Simulation summary

beta-ZrMo2O8 / HSEsol / volume: 13 A^3/atom; vs measured: volume = 13.00 Å³/atom (diffraction)
(010) Mg8Hg3MoS12 surface (space group #1) / DFT (r2SCAN) (remark: may be polar) / specific surface energy: 0.5 J/m^2
Ge3N4 (space group P31c) / DFT (r2SCAN) / total magnetic moment per atom: 0.0 μ_B/atom
(102) NbCoB2 surface (space group #62) / DFT (r2SCAN) / specific surface energy: 3.3 J/m^2
Sr4V3O10 (space group #139) / DFT (r2SCAN) / formation energy per atom: -3.0 eV/atom
SrLaNiTaO6 (space group Cm), (110) surface / r2SCAN+U / specific surface energy: 1.3 J/m^2
Ba2LuO4 (space group I4/mmm) / DFT (r2SCAN) / modulus of rigidity: 47 GPa / elastic modulus (E): 121 GPa
(011) BaAu2SnS4 surface (space group #20) / r2SCAN+rVV10 / VBM depth below vacuum: 5.8 eV
BaCaTe4 (space group #125) / derived from HSE06, and from the study of doping limits (r2SCAN+rVV10, against HSE06's band edges) / Fermi energy range ΔEF between the two doping limits: 1.51 eV
(20-21) Ti3AlC2 surface (space group #194) / DFT (PBEsol) / specific surface energy: 2.4 J/m^2
LiCaAlN2 (space group #14) / DFT (r2SCAN) / EST(h⁺): 0.234 eV / self-trapped hole level depth: 0.87 eV
U2ScNi9 (space group #160) / DFT (r2SCAN) / rms electron velocity at the Fermi level: 1.42 10⁵ m/s / plasma frequency ωp along a: 1.62 eV / Drude plasma frequency for E ∥ b: 1.62 eV / unscreened plasma frequency along c: 2.18 eV